First-principles data

Formula; Symmetry; measured; Theory; Calculated band gap [eV]
CuI; P4/nmm; CuI (γ, cubic, F-43m): band gap 3.12 eV (direct, at low temperature); DD-r2SCANH with spin-orbit coupling; 3.05
GaSr2SbO6; Fm-3m; GaSr2SbO6 (I4/m): band gap 3.52 eV (powder, 295 K, diffuse reflectance); DFT-r2SCAN; 1.84
IrBa2LiP; P63/mmc; -; DFT-PBE; 0.00
GaNbB; Cmcm; -; DFT-r2SCAN; 0.00
InTeO3Cl; P21/c; -; HSE06+D3; 4.52
ZrBi2O4Cl2; I4/mmm; -; DFT-HSE06; 3.44
bismuth indate (BiInO3); Pnma; -; DFT-HSE06; 3.69
Al4NiY; Cmcm; -; DFT-r2SCAN; 0.00
PbW2O7; Cmc21; -; HSE06+D3; 1.24
ZnCdHg2S4; P-4m2; -; r2SCAN+rVV10; 0.42
LaAg2; Imma; -; DFT-PBE; 0.00
Ba2AgO2I; R-3m; -; DFT-HSE06; 3.85